DFT results

| crystal | space group | case | functional | remark | result | experimental value |
|---|---|---|---|---|---|---|
| Ag | Fm-3m | (110) surface, 7.1 Å film | PBE | doubtful | density of states within about 0.2 eV of the Fermi energy 0.254 states/eV per atom | - |
| WO3 | Pm-3m | neutral W vacancy, 32-atom cell | PBEsol | - | total spin magnetic moment of the cell 6.001 μ_B; maximum local spin moment 0.700 μ_B | - |
| ordered WS<sub>1.5</sub>Te<sub>0.5</sub> | P3m1, #156 | neutral missing S atom (v<sub>S</sub>) (site 3 of 3), 24-site supercell | PBE0 | doubtful | total spin magnetic moment of the cell 0.006 μ_B | - |
| NbTaNa<sub>2</sub>O<sub>6</sub>(11-20) slab | R-3, #148 | d<sub>slab</sub> = 11.1 Å | rVV10 | - | electron affinity (EA) 3.78 eV | - |
| Zn<sub>3</sub>CuNi<sub>2</sub>(110) slab | P4/mmm, #123 | d<sub>slab</sub> = 5.7 Å | PBEsol | - | WF 4.61 eV | - |
| C49 zirconium disilicide | - | neutral missing Si atom (v<sub>Si</sub>) (next to 2 Si and 6 Zr), 30-site supercell | PBEsol | - | density of states within about 0.4 eV of the Fermi energy 0.261 states/eV per atom | - |
| SrCo2As2 | I4/mmm | (101) surface, 3.8 Å film | CHGNet 0.3.0 (machine-learned potential) | - | specific surface energy 0.83 J/m^2 | - |
| ZrO2 | Pca21 | (100) surface, 5.3 Å film | RPBE | - | electron affinity (EA) 3.29 eV | ZrO2 (phase not stated): electron affinity 2.5 eV |
| Ge<sub>5</sub>Si(11-20) slab | P3m1, #156 | 8.1 Å thick hydrogen-passivated film | HSE06 | - | theoretical minimum direct energy gap 1.889 eV | - |
| spinel CdIn2O4 | Fd-3m | - | PBE | - | conduction-band effective mass 0.15 m0 | - |
| Al3GaN4 | Pm-3m | - | PBEsol | - | ρ 4.999 g/cc; mean NN distance 2.047 Å; lattice parameter a 4.095 Å; average distance d<sub>avg</sub> from Al to the 6 nearest atoms 2.047 Å; average distance d<sub>avg</sub> from Ga to the 6 nearest atoms 2.047 Å | - |
| NaFeO2 | C2/m | neutral Fe vacancy, 32-atom cell, from the pure elements | BLYP | doubtful: it includes the strain energy of another functional's geometry | defect formation enthalpy ΔH<sub>f</sub> 2.21 eV | - |
| AlInScN<sub>3</sub> | P3m1, #156 | neutral missing Al atom (v<sub>Al</sub>), 24-site supercell | PBEsol | - | average outward breathing displacement of the defect's nearest neighbours 0.142 Å; maximum change in position of a host atom 0.171 Å | - |
| Ga<sub>3</sub>N<sub>2</sub>As(100) slab | I-4m2, #119 | d<sub>slab</sub> = 3.5 Å | PBE+D3 | - | WF 3.86 eV | - |
| zinc-blende InAs | F-43m | neutral In vacancy, 32-atom cell, As-rich | MACE-MPA-0+D3(BJ) (machine-learned potential) | - | defect formation enthalpy ΔH<sub>f</sub> 1.50 eV | - |
| NiRuGe<sub>2</sub> | P2<sub>1</sub>, #4 | - | PBEsol | doubtful: it includes the strain energy of another functional's geometry | formation energy from the elements -0.32 eV/atom | - |
| ZnMg<sub>5</sub>O<sub>6</sub>(010) slab | Cmmm, #65 | d<sub>slab</sub> = 6.3 Å | LDA | doubtful: it includes the strain energy of another functional's geometry | specific surface energy 1.17 J/m^2 | - |
| ordered FeS<sub>0.25</sub>Te<sub>0.75</sub> | Fmm2, #42 | - | PBE | - | net magnetization 0.91 μB per atom | - |
| magnesium germanium nitride | R-3m, #166 | - | PBE | - | theoretical bandgap energy 2.47 eV | MgGeN2 (Pna21): band gap 4.28 eV (film, optical transmittance) |
| AlGaInAs<sub>3</sub>(010) slab | Imm2, #44 | d<sub>slab</sub> = 6.2 Å | HSE06@PBE | - | ionisation energy 5.36 eV | - |
| NiCoSi<sub>4</sub> | P4/mmm, #123 | neutral missing Co atom (v<sub>Co</sub>), 24-site supercell | LDA | - | density of states within about 0.4 eV of the Fermi energy 0.270 states/eV per atom | - |
| AlIn<sub>4</sub>P<sub>4</sub>As | R3m, #160 | - | PET-OMAD-S (machine-learned potential) | - | C44 26.42 GPa; Poisson's ratio (Hill) 0.296; empirical Vickers hardness estimate 4.587 GPa; longitudinal acoustic velocity (polycrystalline average) 4.793 km/s; isotropic aggregate V<sub>S</sub> 2.578 km/s; Debye temperature from elastic constants 293.5 K | - |
| SnSiO4 | P21/c | (010) surface, 9.1 Å film | PBEsol | - | specific surface energy 1.13 J/m^2 | - |
| ZnHgMgTe<sub>3</sub>(11-20) slab | P3m1, #156 | d<sub>slab</sub> = 4.5 Å | PBE | - | ionisation energy 5.40 eV | - |